Simulation summary

Compound & Symmetry & System & Theory & Remark & Result & measured \\
\hline
TiMoS4 & R3m & - & rVV10 & - & density of electronic states g(E) within roughly 0.2 eV on either side of the Fermi level 0.350 states/eV per atom; G_Hill 28.15 GPa; modulus of elasticity (Hill average) 71.59 GPa; elastic tensor component C11 173.8 GPa; elastic tensor component C12 57.93 GPa; elastic tensor component C13 14.38 GPa & - \\
Hg2In2Sr & I4/mmm & - & HSE12s & without LO-TO splitting & top zone-centre optical mode 123 cm^-1 & - \\
SSe2Zn3 & P31m & - & Stillinger-Weber (force field) & - & mean atomic volume 21.9 Å³ per atom & - \\
CaF2 & Pnnm & - & B3PW91 & - & calculated VBM–CBM gap 9.31 eV & CaF2 (Fm-3m): band gap = 12.6 eV \\
rutile GeO2 & P42/mnm & +2% uniaxial strain along [110] & rigid-ion Morse (force field) & - & mean atomic volume 9.5 Å³ per atom & unstrained GeO2 (P42/mnm): volume = 9.20 Å³/atom (diffraction) \\
Co3FeMn4 & Im-3m & - & GGA-PBEsol & - & density of electronic states g(E) within roughly 0.2 eV on either side of the Fermi level 0.999 states/eV per atom; spin polarisation near the Fermi level 80.91 %; G_Hill 110.6 GPa; modulus of elasticity (Hill average) 286.1 GPa; elastic tensor component C11 319.8 GPa; elastic tensor component C12 186.6 GPa & - \\
GaPdV2 & P4/mmm & - & MS-PBEl & - & density of electronic states g(E) within roughly 0.2 eV on either side of the Fermi level 0.917 states/eV per atom; Fermi-surface average of vF 3.348 10⁵ m/s & - \\
La2AuAg3 & Pmm2 & at 4 GPa & HSE & - & calculated VBM–CBM gap 0.00 eV & - \\